crystal	symmetry	case	method	remark	formation enthalpy [eV atom⁻¹]	observed
In2GaSe3	-	two-dimensional crystal	DFT (PBEsol)	doubtful: it includes the strain energy of another functional's geometry	-0.47	-
ordered Mg0.5Zn0.5Sn0.5Si0.5O3	R3	-	MS2	doubtful: it includes the strain energy of another functional's geometry	-2.12	-
chalcopyrite CdSnAs2	I-42d	-	DFT (PBE)	doubtful: it includes the strain energy of another functional's geometry	-0.13	formation enthalpy = -60.7 kJ/mol
HfZrN2	P4/mmm	-	DFT (PBE)	-	-1.74	-
ordered Sn0.5Ge0.5C	P21/m	-	rev-vdW-DF2	doubtful: it includes the strain energy of another functional's geometry	0.67	-
Re2AlB2	Cmmm	-	DFT (PBE)	doubtful: it includes the strain energy of another functional's geometry	-0.19	-
Zr2HfPbSi2O12	C2	-	DFT (PBEsol)	-	-2.65	-
Ba2N	R-3m	-	r2SCAN+D3(BJ)+SOC	doubtful: it includes the strain energy of another functional's geometry	-0.63	-
GaScN2	R3m	-	DFT-LDA	doubtful: it includes the strain energy of another functional's geometry	-1.47	-
CoTe2	P-3m1	sheet, 1 layer	DFT-LDA	doubtful: it includes the strain energy of another functional's geometry	-0.03	-
MgZnCdO3	Cm	-	DFT (PBEsol)	-	-1.73	-
PdAuSn8	C222	-	PET-OMAD-S (machine-learned potential)	-	-0.21	-
D023 ZrAl3	I4/mmm	-	DFT (PBEsol)	-	-0.51	formation enthalpy = -0.535 eV per atom (at 298 K, by solution calorimetry)
Ti2Mo2CN	I-4m2	-	DFT (r2SCAN)	-	-0.66	-
NbAs2	C2/m	-	DFT (PBEsol)	-	-0.60	-
Mg3Zn3SSe5	Cm	-	DFT (PBE)	-	-0.97	-